First-principles data

GW (G₀W₀@PBE) predicts that a neutral As antisite on the P site (As$_{P}$) (site 3 of 3) in Al$_8$P$_6$AsSb [Amm2, #38] (calculated in a cell of 32 atoms) has a calculated max. energy gap near E$_F$ of 1.511 eV and a calculated HOMO-LUMO energy gap ΔE$_{HL}$ of 1.511 eV.
r2SCAN gives As substituting for Sn in ilmenite-type ZnSnO3 [R-3] (1 in 8) a calculated max. energy gap near E$_F$ of 1.972 eV and a calculated HOMO-LUMO energy gap ΔE$_{HL}$ of 0.000 eV. Measurements on undoped ZnSnO3 (R-3) find an optical gap of 3.7 eV (at an unstated temperature, by optical absorption).
HSE06 predicts that the (110) surface of Cs2NaFeCl6 double perovskite [Fm-3m] (10.9 Å film) has a surface energy γ of 0.20 J m⁻².
optPBE-vdW predicts that the (0 1 0) surface of InGa$_3$PAs$_3$ [P1, #1] (6.0 Å thick film) (remark: doubtful: it includes the strain energy of another functional's geometry) has a surface energy γ of 0.68 J m⁻².
HSE06 gives MgLa2TiO6 [C2/m] an a-axis length of 9.610 Å, a cell parameter along the b axis of 5.524 Å and a length of lattice vector c of 5.576 Å.
r²SCAN-L predicts that the (100) surface of CaNi4Sb2 [P42/mnm] (11.3 Å film) has an electronic DOS in a window of about ±0.2 eV centered on the Fermi energy of 0.853 states/eV per atom.
PBEsol+DMFT predicts that a Zn-for-Rh substitution (Zn$_{Rh}$) in RuRhCo [P3m1, #156] (1 out of 9) has a largest long-lived d-shell local moment in the paramagnetic state of 0.637 μB and a largest unscreened (instantaneous) d-shell local moment of 1.622 μB.
PBEsol predicts that La substituting for Sr in Sr3Rh2Zn [R-3c] (1 in 12) has a ΔE$_{sub}$ of -0.79 eV.